Computed values

With SevenNet-l3i5 (machine-learned potential), we obtain for AgCuIn4 (space group I422) (under biaxial strain of -2% in the (110) plane) an energy relative to the unstrained cell of 2.542 meV/atom and a mean in-plane stress, positive in tension of -0.975 GPa. With DFT (PBEsol), we obtain for MgCdZn2O4 (space group P3m1) (P3m1 ordering, 10% unlike pairs) an energy relative to the P3m1 order with 40% unlike pairs of 3.578 meV/atom. With DFT (PBE), we obtain for Y2HfGeO7 (space group Cm) (under uniaxial strain of +1.6% in the [010] direction) a calculated smallest direct gap of 4.514 eV. With DFT (r2SCAN), we obtain for B3NPAs (space group Cm) a volume of 10.4 Å³ per atom. Calculations on KO3Cl phase II (space group R3m) with r2SCAN+D4 yield a volume of 15.8 Å³ per atom. In the lab, KO3Cl (P21/m) shows a volume of 17.05 Å³/atom (diffraction). With DFT (PBE), we obtain for AlGaO3 (space group R-3) a volume of 9.4 Å³ per atom. With DFT (PBEsol), we obtain for a freestanding sheet of NiV2O6 a net magnetic moment of 0.22 μB per atom. Calculations on Y2Sc3N5 (space group R-3m) (under biaxial strain of -1.5% in the (0001) plane) with PET-OMat-S (machine-learned potential) yield an energy relative to the unstrained cell of 7.581 meV/atom and a mean in-plane stress, positive in tension of -6.457 GPa.